| crystal | space group | case | method | result | measured |
|---|---|---|---|---|---|
| BiSb₃SeTe₅ | Cm, #8 | two-dimensional (2D) nanosheet, number of layers: 1 | PBE+D3(BJ) | computed smallest valence-to-conduction band gap at the same k-point 0.925 eV | - |
| (112̄0) Sr₂OS surface | R3̄m, #166 | 3.9 Å thick | PBEsol | avg. NN distance rNN 2.431 Å; slab thickness d between the centres of the outermost atoms 2.474 Å; shortest interatomic distance d_min 2.295 Å | - |
| AlMnY | - | thin film exposing the (100) face, film thickness ~10 Å, plane indexed on the ordered lattice, As replacing the outermost Al atoms | PBE | density of electronic states g(E) within roughly 0.2 eV on either side of the Fermi level 1.028 states/eV per atom; spin polarization ratio near the Fermi energy -22.57 %; maximum site-projected spin moment 2.922 μB | - |
| PtRb₂C₂ | P3̄m1, #164 | - | r2SCAN | cell length a 5.404 Å; unit cell dimension c 5.203 Å; density ρ 4.921 g/cm³; avg. NN distance rNN 2.165 Å; shortest interatomic distance d_min 1.270 Å | a = 5.369, c = 5.224 Å (diffraction) |
| NiAl3 | C2/m | (010) surface, 5.6 Å film | rev-vdW-DF2 | electron work function 4.59 eV | - |
| Al₃GaN₂P₂ | Pm, #6 | Sb substituting for P (Sb_P) (next to 2 Al and 2 Ga), 1-in-8 replacement | PBE | cell length a 5.750 Å; unit-cell edge length b 3.522 Å; unit cell dimension c 6.151 Å; doped-site bond distance d_avg, averaged over the 4 nearest neighbours 2.545 Å; volume change per atom 2.401 % | - |
| TiHf₃CN₃ | Cm, #8 | - | PET-MAD-S 1.6 (machine-learned potential) | average volume per atom 11.3 Å3/atom | - |
| In3Al2P5 | R3m | (11-20) surface, 6.1 Å film | PBE | E_vac − E_CBM 4.72 eV | - |
| (110) tetragonal zircon VBiO₄ surface | - | 5.2 Å thick | r2SCAN | avg. NN distance rNN 1.797 Å; slab thickness d between the centres of the outermost atoms 4.432 Å; shortest interatomic distance d_min 1.653 Å | - |
| CrSBr | - | sheet | r2SCAN | VBM depth below vacuum 6.59 eV | - |
| PdPt5GeSi5 | P4mm | neutral Si vacancy (site 3 of 5), 48-atom cell, from the pure elements | PET-MAD-S 1.6 (machine-learned potential) | formation energy 0.43 eV | - |
| AlZnPd₆ | P4/mmm, #123 | - | PBEsol | average volume per atom 14.2 Å3/atom | - |
| SnHfS₄ | C2/m, #12 | two-dimensional (2D) nanosheet, number of layers: 1 | PBE+D3(BJ) | computed smallest valence-to-conduction band gap at the same k-point 1.030 eV | - |
| CoCu | P4/mmm | - | LDA | average volume per atom 10.5 Å3/atom | - |
| SnMg₂SiN₄ | P2₁, #4 | - | SevenNet-0 (machine-learned potential) | G_VRH 71.49 GPa; VRH-averaged elastic modulus E 183.4 GPa; highest zone-center phonon frequency of the computed cell 812.0 cm⁻¹; Hill-averaged Poisson ratio 0.283; longitudinal acoustic velocity (polycrystalline average) 7.516 km s⁻¹; polycrystalline transverse sound velocity 4.137 km s⁻¹ | - |
| (110) HfSiO₄ surface | I4₁/amd, #141 | 4.7 Å thick | HSE06@PBE | computed smallest valence-to-conduction band gap at the same k-point 5.677 eV | - |
| AlGa₃As₄ | P3m1, #156 | - | MS2 | computed max. energy gap near EF 0.999 eV; computed E_gap (HOMO-LUMO) 0.999 eV | Ga0.75Al0.25As (alloy, F-43m): band gap = 1.81 eV (film, 300 K, direct, reflectivity) |
| (111) L12 Ni₃Pt surface | - | 6.2 Å thick | MACE-MPA-0 (machine-learned potential) | surface formation energy 1.82 J m-2 | - |
| Tl2AlInSe4 | I-42m | (100) surface, 12.0 Å film | PBEsol | computed smallest valence-to-conduction band gap at the same k-point 0.738 eV | - |
| (112̄0) hexagonal CdS surface | - | 8.3 Å thick | HSE06@PBE | computed band gap 2.75 eV | bulk CdS (P63mc): band gap = 2.4 eV (bulk) |
| Pd₂CoIrAs₂ | Pmn2₁, #31 | - | PET-OMat-S (machine-learned potential) | enthalpy of formation -0.26 eV/atom | - |
| (010) TlYGe surface | Cmcm, #63 | 5.2 Å thick | PET-OMat-S (machine-learned potential) | surface formation energy 0.93 J m-2 | - |
| Bi₃SbSeTe₅ | Pm, #6 | - | HSE06@PBE | computed smallest valence-to-conduction band gap at the same k-point 0.519 eV | - |
| H₂FeO₂ | P3̄m1, #164 | two-dimensional (2D) nanosheet, number of layers: 1 | rev-vdW-DF2 | enthalpy of formation -0.91 eV/atom | - |